Calculated properties

| formula | space group | system | method | remark | result | measured |
|---|---|---|---|---|---|---|
| Mn2FeMoO6 | R3 | - | r²SCAN | doubtful | D(E) averaged from about 0.4 eV below to about 0.4 eV above EF 0.340 states/eV per atom; spin polarisation near the Fermi level -48.18 %; largest single-site spin moment (m_max) 4.022 μ_B | ordered moment 3.8 μB (for Mn, 10 K, powder neutron diffraction) |
| monoclinic S6 Sn3 Te2 Zr1 | #8 | Cl incorporated on the S sublattice (ClS) (site 2 of 4), site fraction 1/12 | GGA-PBEsol | - | D(E) averaged from about 0.4 eV below to about 0.4 eV above EF 0.234 states/eV per atom | - |
| tetragonal Ir4 Mg3 Zr1 | #123 | - | OFR2 | - | D(E) averaged from about 0.4 eV below to about 0.4 eV above EF 0.402 states/eV per atom | - |
| monoclinic As1 S1 Sn4 Te2 | #10 | neutral S-on-Te antisite (STe) (site 1 of 2), 32-atom supercell | GGA-PBEsol | - | D(E) averaged from about 0.4 eV below to about 0.4 eV above EF 0.380 states/eV per atom | - |
| triclinic Au7 Ga4 Y3 | #2 | - | r²SCAN | - | D(E) averaged from about 0.4 eV below to about 0.4 eV above EF 0.455 states/eV per atom | - |
| triclinic Ca1 N6 Sc2 Zr3 | #2 | neutral H interstitial defect (H_i), 36-atom supercell | GGA-PBEsol | doubtful: it relaxed to a cell whose proportions differ from the given one's by over 8% | D(E) averaged from about 0.4 eV below to about 0.4 eV above EF 0.178 states/eV per atom | - |
| cubic Au1 Sn1 Zr6 | #200 | In incorporated on the Sn sublattice (InSn), site fraction 1/4 | r²SCAN | - | D(E) averaged from about 0.4 eV below to about 0.4 eV above EF 0.817 states/eV per atom | - |
| BaMnNiP2 | I-4m2 | Cr substituting for Mn, 1 in 5 | SOGGA | - | D(E) averaged from about 0.4 eV below to about 0.4 eV above EF 0.606 states/eV per atom | - |
| trigonal Al8 Ba1 Ca3 | #156 | - | r²SCAN | - | D(E) averaged from about 0.4 eV below to about 0.4 eV above EF 0.461 states/eV per atom | - |
| tetragonal Bi1 Pd6 Zr1 | #123 | Pb incorporated on the Bi sublattice (PbBi), site fraction 1/4 | GGA-PBEsol | - | D(E) averaged from about 0.4 eV below to about 0.4 eV above EF 0.369 states/eV per atom | - |
| Ti2IrRhNi2Al2 | P-4m2 | - | HSE | - | D(E) averaged from about 0.4 eV below to about 0.4 eV above EF 0.559 states/eV per atom | - |
| tetragonal Ag1 La2 Ni4 P3 | #115 | neutral vacancy on the La sublattice (VLa), 30-atom supercell | BEEF-vdW | - | D(E) averaged from about 0.4 eV below to about 0.4 eV above EF 0.597 states/eV per atom | - |
| hexagonal Ce1 H1 Se1 | #194 | - | SOGGA | - | D(E) averaged from about 0.4 eV below to about 0.4 eV above EF 2.132 states/eV per atom; spin polarisation near the Fermi level 74.21 %; largest single-site spin moment (m_max) 0.851 μ_B | - |
| orthorhombic Fe4 Ru1 Si7 | #38 | dopants far apart | r²SCAN | - | D(E) averaged from about 0.4 eV below to about 0.4 eV above EF 0.545 states/eV per atom; pair binding energy (negative = bound) 0.487 eV | - |
| orthorhombic Sc1 Zr7 | #71 | neutral vacancy on the Zr sublattice (VZr) (next to 2 Sc and 9 Zr), 24-atom supercell | HSE | - | D(E) averaged from about 0.4 eV below to about 0.4 eV above EF 0.759 states/eV per atom | - |
| orthorhombic Fe3 O4 | #38 | - | HSE | - | D(E) averaged from about 0.4 eV below to about 0.4 eV above EF 0.148 states/eV per atom; largest single-site spin moment (m_max) 3.972 μ_B | Fe3 O4 (Fd-3m): ordered moment 3.7 μB (powder, for Fe, 298 K, B (octahedral) site, room temperature uncertain) |
| rhombohedral N1 Rh1 Ti2 | #166 | P incorporated on the N sublattice (PN), site fraction 1/7 | r2SCAN+SOC | - | D(E) averaged from about 0.4 eV below to about 0.4 eV above EF 0.661 states/eV per atom | - |
| tetragonal Al1 Hf6 In1 | #123 | Cd incorporated on the Al sublattice (CdAl), site fraction 1/4 | r²SCAN | - | D(E) averaged from about 0.4 eV below to about 0.4 eV above EF 0.781 states/eV per atom | - |
| U2Pt2In | P4/mbm | Cd substituting for In, 25% Cd | r²SCAN | not the ground state | D(E) averaged from about 0.4 eV below to about 0.4 eV above EF 1.230 states/eV per atom; spin polarisation near the Fermi level 50.68 %; total spin magnetic moment of the cell 20.23 μ_B; largest single-site spin moment (m_max) 2.362 μ_B | - |
| trigonal Al3 Co1 La3 Sn2 | #157 | neutral vacancy on the Al sublattice (VAl), 27-atom supercell | r²SCAN | - | D(E) averaged from about 0.4 eV below to about 0.4 eV above EF 0.492 states/eV per atom | - |
| hexagonal Ba1 Pd6 Si4 | #187 | neutral vacancy on the Si sublattice (VSi) (8-fold site), 33-atom supercell | GGA-PBEsol | - | D(E) averaged from about 0.4 eV below to about 0.4 eV above EF 0.413 states/eV per atom | - |
| monoclinic Co3 Ir1 Ni4 | #12 | neutral vacancy on the Ni sublattice (VNi) (next to 5 Co, 1 Ir and 6 Ni), 32-atom supercell | GGA-PBEsol | - | D(E) averaged from about 0.4 eV below to about 0.4 eV above EF 1.258 states/eV per atom; spin polarisation near the Fermi level -50.03 %; total spin magnetic moment of the cell 30.73 μ_B; largest single-site spin moment (m_max) 1.788 μ_B | - |
| tetragonal Pd1 Sb3 Zr2 | #115 | neutral Zr-on-Sb antisite (ZrSb) (5-fold site), 24-atom supercell | HSE | - | D(E) averaged from about 0.4 eV below to about 0.4 eV above EF 0.456 states/eV per atom | - |
| Nb4AlB | P4/mcc | neutral B-on-Al antisite, 24-atom cell | r²SCAN | - | D(E) averaged from about 0.4 eV below to about 0.4 eV above EF 0.547 states/eV per atom | - |